When the barium indium oxide BaIn$_2$O$_4$ (space group P2$_1$/c, no. 14) is calculated with BEEF-vdW, the volume is 16 Å³/atom. In experiments on it, the volume is 14.68 Å³/atom (diffraction).
When 2H-MoSe$_2$ is calculated with r²SCAN, the elastic constant C44 is 7.8 GPa. Measurements on MoSe2 (P63/mmc) find a C44 of 18.8 GPa (single crystal, micro-Brillouin light scattering).
We ran r²SCAN on xenotime HoPO$_4$ (remark: the highest of several in any direction) and found that its LO phonon at Γ is 1185 cm⁻¹.
We ran rev-vdW-DF2 on rocksalt RbI and found that its longitudinal speed of sound is 2.32 km/s, its transverse speed of sound is 1.26 km/s and its Debye temperature is 105 K. As measured, it has a longitudinal speed of sound of 2.231 km/s (NaCl structure, polycrystal, derived from elastic constants and density, VRH average), a transverse speed of sound of 1.198 km/s (298 K) and a Debye temperature of 103 K.
We ran B3LYP on orthoferrite SmFeO$_3$ (space group Pnma, no. 62) and found that its volume is 12 Å³/atom. Measurements on it find a volume of 11.63 Å³/atom (diffraction).
When smithsonite (ZnCO$_3$) is calculated with HSEsol, the lattice constant a is 4.619 Å and the lattice constant c is 14.838 Å. Measurements on ZnCO3 (R-3c) find a = 4.653, c = 15.026 Å (smithsonite).
When Ba$_3$Tb$_2$P$_4$S$_{16}$ (space group Pbcn, no. 60) is calculated with LDA, the volume is 23 Å³/atom. Measurements on Ba3Tb2P4S16 (Pbcn) find a volume of 24.74 Å³/atom (293 K, diffraction).
When the europium zinc phosphide EuZn$_2$P$_2$ (space group P$\bar{3}$m1, no. 164) is calculated with AM05, the lattice constant a is 4.020 Å and the lattice constant c is 6.719 Å. When it is measured, a = 4.085, c = 7.002 Å (trigonal anti-La2O3 (CaAl2Si2) type, single crystal, 213 K, single-crystal X-ray diffraction).
When LaSbS$_2$Br$_2$ (space group P2$_1$/c, no. 14) (geometry from r2SCAN plus rVV10 nonlocal correlation) is calculated with HSE06 with spin-orbit coupling, the calculated band gap is 2.9 eV.
We ran vdW-DF2 on LiCrGe$_2$O$_6$ pyroxene and found that its spin moment of Cr is 2.33 μB. As measured, it has an ordered moment of 2.33 μB (monoclinic pyroxene, low-temperature, powder, for Cr, neutron diffraction).
We ran r2SCAN+D3 on MgAgAs-type HfNiSn and found that its isotropic shear modulus is 89.3 GPa, its isotropic Young's modulus is 222 GPa, its isotropic Poisson's ratio is 0.241, its elastic constant C11 is 274 GPa, its elastic constant C12 is 76.8 GPa and its elastic constant C13 is 76.8 GPa. Experimentally, it has a shear modulus of 65.9 GPa (half-Heusler, isotropic polycrystal, printed as c44, RUS), a Young's modulus of 161.1 GPa (half-Heusler, polycrystal, RUS) and a Poisson's ratio of 0.223 (half-Heusler, polycrystal, RUS).
When ThCr2Si2-type LaPd$_2$As$_2$ is calculated with r2SCANh, the volume is 19 Å³/atom.